formula & space group & system & functional & remark & result & observed \\
\hline
PbCd5S4Se2 & P3m1 & - & BEEF-vdW & - & V/N 29 Å³/atom & - \\
BaRuPtO$_6$ & P$\bar{3}$1m, trigonal & - & TM & - & calculated band gap E$_g$ 0.0 eV & - \\
rhombohedral In$_{2}$LaNaI$_{6}$ & R3 & - & vdW-DF-C09 & doubtful: it relaxed to a cell whose proportions differ from the given one's by over 8% & hole conductivity effective mass (directional harmonic mean) 1.545 m₀ & - \\
Cr$_2$Hf$_2$C$_3$ & R3m, rhombohedral & -1% equibiaxial strain in (10$\bar{1}$0) & GGA-PBEsol & - & elastic strain energy 2.944 meV per atom; mean biaxial stress (tension positive) -4.176 GPa & - \\
hafnium digermanide (HfGe$_2$) & I4/mmm, tetragonal & - & GGA-PBEsol & - & V/N 17 Å³/atom & HfGe2 (Cmcm): volume = 18.03 Å³/atom (diffraction) \\
Ba3BiO & Pm-3m & - & PBEsol+D3(BJ) & - & calculated band gap E$_g$ 0.0 eV & - \\
Ga5AlP4As2 & Cm & - & GGA-PBEsol & - & hole conductivity effective mass (directional harmonic mean) 0.196 m₀ & - \\
InGa$_4$P$_2$As$_3$ & Imm2, orthorhombic & uniaxially strained by -3% along [010], zero transverse strain & r2SCAN meta-GGA & - & m$_e$* 0.08 m₀ & - \\
Pb$_2$H$_3$Cl & P$\bar{3}$m1, trigonal & - & GGA-PBEsol & - & V/N 16 Å³/atom & - \\
NbMo3S7Se & Cm & - & PBEsol+DMFT & - & maximum dynamically screened moment of a d shell in the paramagnetic state 0.130 μ_B; largest unscreened (instantaneous) d-shell local moment 1.741 μ_B; ratio of the quasiparticle effective mass to the band mass 1.085 & - \\
V$_2$Ta$_3$Nb$_2$C$_7$ & R3m, rhombohedral & uniaxial [0001] strain of +2.4% & GGA-PBEsol & - & DOS within ~0.4 eV of E$_F$ 0.408 states/eV per atom; elastic strain energy 8.030 meV per atom; longitudinal stress in uniaxial tension (+) or compression (−) 10.28 GPa & - \\
Hf$_4$GaS$_8$ & F$\bar{4}$3m, cubic & - & GGA-PBEsol & - & DOS within ~0.4 eV of E$_F$ 0.402 states/eV per atom & - \\
In$_9$SnBi$_2$ & P4/mmm, tetragonal & -0.5% equibiaxial strain in (001) & r2SCAN meta-GGA & - & length of lattice vector a 4.565 Å; length of lattice vector c 15.91 Å; calculated density 7.864 g/cm^3; ⟨d$_{NN}$⟩ 3.229 Å; minimum first-shell distance around Sn 3.228 Å; largest Sn–ligand distance in the first coordination shell 3.421 Å & - \\
Lu$_5$Se$_4$S & I4/mmm, tetragonal & - & r2SCAN+D4+SOC & - & DOS within ~0.2 eV of E$_F$ 0.353 states/eV per atom & - \\
NaFeP & P4/nmm & - & r2SCAN meta-GGA & - & formation energy -0.4 eV per atom & - \\
plutonium sesquioxide (Pu$_2$O$_3$) & P$\bar{3}$m1, trigonal & uniaxial [11$\bar{2}$0] strain of +2.4% & r2SCAN meta-GGA & doubtful & calculated band gap E$_g$ 0.0 eV & - \\
GeSi$_7$ & Cm, monoclinic & +1.6% equibiaxial strain in (010) & GGA-PBEsol & doubtful & m$_e$* 0.27 m₀ & - \\
SnHg3Se4 & I-42m & +2% uniaxial strain along [100], other dimensions held & r2SCAN meta-GGA & - & elastic strain energy 1.884 meV per atom; longitudinal stress in uniaxial tension (+) or compression (−) 0.997 GPa & - \\
Ni$_5$AgIn$_9$ & P31m, trigonal & - & MACE-MPA-0 (machine-learned potential) & - & V/N 19 Å³/atom & - \\
AgLiIn$_2$Te$_4$ & I$\bar{4}$, tetragonal & - & HSE06 hybrid DFT & - & calculated band gap E$_g$ 1.6 eV & - \\
Nb$_8$Ru & I4/mmm, tetragonal & - & vdW-DF-C09 & doubtful: it includes the strain energy of another functional's geometry & formation energy -0.1 eV per atom & - \\
MgWN$_2$ & P6$_3$/mmc, hexagonal & -1% equibiaxial strain in (0001) & HSE06 hybrid DFT & - & calculated minimum direct energy gap 2.539 eV; hole conductivity effective mass (directional harmonic mean) 0.367 m₀; elastic strain energy 5.058 meV per atom; mean biaxial stress (tension positive) -8.307 GPa & - \\
UGa & Cmmm, orthorhombic & initial space group Cmcm & MACE-MPA-0 (machine-learned potential) & - & formation energy 0.1 eV per atom & - \\
hcp aluminum & P6$_3$/mmc, hexagonal & at 5 GPa & rSCAN & doubtful: it includes the strain energy of another functional's geometry & ΔH relative to BCC -81.77 meV per atom & - \\
Gd$_4$BiSbN$_4$ & P4/mmm, tetragonal & - & r2SCAN meta-GGA & - & frequency of the lowest Γ-point optical mode (negative values denote imaginary frequencies) 25.50 cm⁻¹ & - \\
NiIr$_2$Se$_4$ & C2/m, monoclinic & uniaxial [001] strain of -0.8% & HSE06 hybrid DFT & - & DOS within ~0.2 eV of E$_F$ 0.460 states/eV per atom & - \\
CoAgCu$_2$Al$_6$ & P3m1, trigonal & - & HSE06 hybrid DFT & - & calculated band gap E$_g$ 0.0 eV & - \\
Mn$_{13}$Fe$_3$ & Amm2, orthorhombic & - & GGA-PBEsol & doubtful; without LO-TO splitting & ω$_{max}$(Γ) 301 cm⁻¹ & - \\
CrAu$_3$ & Pm$\bar{3}$m, cubic & - & GGA-PBEsol & - & V/N 17 Å³/atom & - \\
C$_{10}$H$_{10}$Cl$_2$N$_2$Pd & C2/m, monoclinic & - & rVV10 & - & V/N 11 Å³/atom & - \\
Fe$_4$Co$_6$NiPd$_5$ & P$\bar{1}$, triclinic & - & r2SCAN meta-GGA & - & total magnetic moment per atom 1.6 μ_B/atom & - \\
zinc blende magnesium telluride & - & - & HSE06 hybrid DFT & - & calculated minimum direct energy gap 3.258 eV; median of the optical transition energies 5.906 eV & band gap = 3.6 eV \\